Q: What does r2SCAN+U give for orthorhombic V$_{2}$Mo$_{2}$O$_{11}$ (space group Pmn2$_{1}$, orthorhombic)?
A: The rigidity modulus is 44 GPa and the Young's modulus (Y) is 114 GPa.

Task: estimate the DFT (PBEsol) result for Sc3O4 (space group Cmmm).
Answer: rigidity modulus 98 GPa and Young's modulus (Y) 241 GPa

Q: What does r2SCAN meta-GGA give for rhombohedral NiPdO$_{3}$ (space group R$\bar{3}$, rhombohedral)?
A: The rigidity modulus is 86 GPa and the Young's modulus (Y) is 227 GPa.

Task: estimate the r2SCAN+rVV10 result for orthorhombic ordered Hg$_{0.5}$Cd$_{0.5}$As$_{2}$ (space group C222$_{1}$, orthorhombic).
Answer: rigidity modulus 18 GPa and Young's modulus (Y) 46 GPa

Task: estimate the r2SCAN meta-GGA result for orthorhombic Ti$_{2}$Sn$_{3}$O$_{10}$ (space group Pca2$_{1}$, orthorhombic).
Answer: rigidity modulus 90 GPa and Young's modulus (Y) 235 GPa

Q: What does DFT (PBEsol) give for Hf2Zr3Ir3 (space group P63/mcm)?
A: The rigidity modulus is 49 GPa and the Young's modulus (Y) is 134 GPa.

Task: estimate the r2SCAN meta-GGA result for HfB2O5 (space group P21/c).
Answer: rigidity modulus 147 GPa and Young's modulus (Y) 367 GPa

Task: estimate the r2SCAN+rVV10 result for rhombohedral In$_{3}$SeS$_{3}$ (space group R3m, rhombohedral).
Answer: rigidity modulus 20 GPa and Young's modulus (Y) 52 GPa

Q: What does DFT (PBEsol) give for hexagonal ZrTiInC (space group P6$_{3}$mc, hexagonal)?
A: The rigidity modulus is 94 GPa and the Young's modulus (Y) is 228 GPa.

Q: What does r2SCAN+rVV10 give for monoclinic ordered Cs$_{2}$Si$_{2}$Te$_{1.5}$Se$_{3.5}$ (space group Cc, monoclinic)?
A: The rigidity modulus is 4 GPa and the Young's modulus (Y) is 12 GPa.

Q: What does r2SCAN meta-GGA give for monoclinic boron carbide (B$_{4}$C) (space group Cm, monoclinic)?
A: The rigidity modulus is 212 GPa and the Young's modulus (Y) is 495 GPa.
When B4C (R-3m) is measured, the shear modulus is 188 GPa (ceramic, hot pressed) and the Young's modulus is 440 GPa (ceramic, sintered).

Q: What does r2SCAN+rVV10 give for rhombohedral ZnInNS (space group R3m, rhombohedral)?
A: The rigidity modulus is 42 GPa and the Young's modulus (Y) is 111 GPa.

Q: What does DFT-LDA give for tetragonal Sc$_{6}$Mg$_{2}$Zn (space group I4/mmm, tetragonal)?
A: The rigidity modulus is 27 GPa and the Young's modulus (Y) is 70 GPa.

Task: estimate the r2SCAN meta-GGA result for BaIn4Se7 (space group Pmn21).
Answer: rigidity modulus 7 GPa and Young's modulus (Y) 18 GPa

Q: What does r2SCAN meta-GGA give for tetragonal Mn$_{5}$Fe$_{4}$Ge$_{2}$Se$_{5}$ (space group I4/mmm, tetragonal)?
A: The rigidity modulus is 39 GPa and the Young's modulus (Y) is 102 GPa.

Q: What does r2SCAN meta-GGA give for 6H-GaN (space group P63mc)?
A: The rigidity modulus is 113 GPa and the Young's modulus (Y) is 285 GPa.
In the lab, GaN (hexagonal, P63mc) shows a Young's modulus of 305 GPa (Voigt average of measured single-crystal stiffnesses). In the lab, GaN (wurtzite, P63mc) shows a shear modulus of 121 GPa (single crystal, indentation).

Task: estimate the DFT (PBEsol) result for CaMg2Si4As6 (space group P312).
Answer: rigidity modulus 36 GPa and Young's modulus (Y) 91 GPa

Task: estimate the r2SCAN meta-GGA result for MgWMoN4 (space group P2/m).
Answer: rigidity modulus 216 GPa and Young's modulus (Y) 523 GPa

Task: estimate the r2SCAN+rVV10 result for RbSr10SnSb9 (space group Iba2).
Answer: rigidity modulus 21 GPa and Young's modulus (Y) 51 GPa

Task: estimate the r2SCAN+U+rVV10 result for tetragonal K$_{5}$MnZrTaO$_{5}$F$_{6}$ (space group P4/nmm, tetragonal).
Answer: rigidity modulus 40 GPa and Young's modulus (Y) 103 GPa

Q: What does r2SCAN meta-GGA give for LaCuOS (space group P4/nmm)?
A: The rigidity modulus is 43 GPa and the Young's modulus (Y) is 112 GPa.

Task: estimate the r2SCAN+rVV10 result for orthorhombic bismuth sulfide.
Answer: rigidity modulus 19 GPa and Young's modulus (Y) 49 GPa
In the lab, it shows a Young's modulus of 41.5 GPa.

Q: What does r2SCAN meta-GGA give for orthorhombic HfTa$_{2}$O$_{7}$ (space group Pnna, orthorhombic)?
A: The rigidity modulus is 72 GPa and the Young's modulus (Y) is 187 GPa.

Q: What does r2SCAN meta-GGA give for tetragonal CuSi$_{2}$BAs$_{4}$ (space group I$\bar{4}$, tetragonal)?
A: The rigidity modulus is 65 GPa and the Young's modulus (Y) is 158 GPa.